{"formula": "Ac2ZrSeS4", "sg": "Pmc21", "xc": "r2SCAN+rVV10", "formation energy per atom [eV per atom]": -2.3}
{"formula": "NiPt5Cu4", "sg": "P42", "xc": "DFT-PBE", "formation energy per atom [eV per atom]": -0.1}
{"formula": "SbCl3F2", "sg": "I4", "xc": "r2SCAN+D4", "formation energy per atom [eV per atom]": -1.5}
{"formula": "MgNiPdIn", "sg": "F-43m", "xc": "DFT-r2SCAN", "formation energy per atom [eV per atom]": -0.4}
{"formula": "Li2MgAl2Te5", "sg": "C2221", "xc": "DFT-r2SCAN", "formation energy per atom [eV per atom]": -0.9}
{"formula": "Ba7Al13", "sg": "P-3m1", "xc": "DFT-r2SCAN", "formation energy per atom [eV per atom]": -0.3}
{"formula": "CsAu2F7", "sg": "C2/c", "xc": "DFT-r2SCAN", "formation energy per atom [eV per atom]": -1.6}
{"formula": "Bi2AlO2F5", "sg": "C2/m", "xc": "DFT-r2SCAN", "formation energy per atom [eV per atom]": -2.7}
{"formula": "cotunnite-type CaCl2", "sg": "Pnma", "measured": "CaCl2 (Pnnm): formation enthalpy -795.8 kJ/mol", "xc": "r2SCAN+rVV10", "formation energy per atom [eV per atom]": -2.8}
{"formula": "CaGeF6", "sg": "Pna21", "xc": "DFT-HSE06", "formation energy per atom [eV per atom]": -3.2}
{"formula": "ZnNiS2", "sg": "Pc", "xc": "DFT-r2SCAN", "formation energy per atom [eV per atom]": -0.6}
{"formula": "RbFeF4", "sg": "P4/mbm", "xc": "r2SCAN+U", "formation energy per atom [eV per atom]": -2.8}
{"formula": "CsRb2P", "sg": "P63/mmc", "xc": "r2SCAN+rVV10", "formation energy per atom [eV per atom]": -0.3}
{"formula": "BaAl4S7", "sg": "Fmm2", "xc": "r2SCANh", "formation energy per atom [eV per atom]": -1.6}
{"formula": "Ag3TeBr", "sg": "R3", "xc": "r2SCAN+rVV10", "formation energy per atom [eV per atom]": -0.2}
{"formula": "MnUO4", "sg": "R-3m", "xc": "r2SCAN+U", "formation energy per atom [eV per atom]": -2.9}
{"formula": "LiMo2O4", "sg": "P21", "xc": "r2SCAN+U", "formation energy per atom [eV per atom]": -2.0}
{"formula": "TlScS2", "sg": "R3m", "xc": "DFT-HSE06", "formation energy per atom [eV per atom]": -1.5}
{"formula": "CaRe2O8", "sg": "I-4", "xc": "DFT-r2SCAN", "formation energy per atom [eV per atom]": -2.1}
{"formula": "AuTe2I", "sg": "Pmma", "xc": "r2SCAN+D3", "formation energy per atom [eV per atom]": -0.1}
{"formula": "Cs3AgO", "sg": "P63/mmc", "xc": "DFT-PBE", "formation energy per atom [eV per atom]": -0.6}
{"formula": "AuVCl6", "sg": "P-1", "xc": "r2SCAN+rVV10", "formation energy per atom [eV per atom]": -1.0}
{"formula": "vacancy-ordered double perovskite Rb2SnCl6", "measured": "formation enthalpy -1529 kJ/mol (powder, 298 K, solution calorimetry)", "xc": "DFT-PBE", "formation energy per atom [eV per atom]": -1.5}
{"formula": "Sn5O6", "sg": "P21/c", "xc": "r2SCAN+rVV10", "formation energy per atom [eV per atom]": -1.6}
{"formula": "Na3AlH4I2", "sg": "Cmcm", "xc": "DFT-PBE", "formation energy per atom [eV per atom]": -0.5}
{"formula": "Cu2S", "sg": "R-3m", "measured": "Cu2S (P21/c): formation enthalpy -19 kcal/mol (crystalline, from alpha sulfur)", "xc": "r2SCAN+rVV10", "formation energy per atom [eV per atom]": -0.1}
{"formula": "Li3MoBr6", "sg": "P-62m", "xc": "DFT-r2SCAN", "formation energy per atom [eV per atom]": -1.3}
{"formula": "YTiS3", "sg": "Cmcm", "xc": "DFT-r2SCAN", "formation energy per atom [eV per atom]": -2.0}
{"formula": "monoclinic Na2CO3", "measured": "formation enthalpy -1136 kJ/mol (298 K)", "xc": "PBE0", "formation energy per atom [eV per atom]": -1.8}
{"formula": "Ca4LaMg4In", "sg": "P4/m", "xc": "DFT-PBE", "formation energy per atom [eV per atom]": -0.2}
{"formula": "Cs2LiInF6", "sg": "P-3m1", "xc": "DFT-r2SCAN", "formation energy per atom [eV per atom]": -3.0}
{"formula": "TlTaOCl4", "sg": "C2", "xc": "r2SCAN+rVV10", "formation energy per atom [eV per atom]": -1.9}